Simulation summary

CuAuAgIn [P4_2/mmc], in the PdAuAgIn lattice; GGA-PBEsol; theoretical E_gap: 0.00 eV
Ta2NbC3 [P4/nmm]; HSE; volume: 11.0 A^3/atom
chalcopyrite AgAlS2 [I-42d]; GLLB-SC; theoretical smallest direct gap: 3.783 eV [lab value: band gap 3.13 eV (single crystal, room-temperature gap)]
Pb2InO3F [P4/nmm]; SevenNet-0 (machine-learned potential); formation enthalpy: -1.46 eV atom⁻¹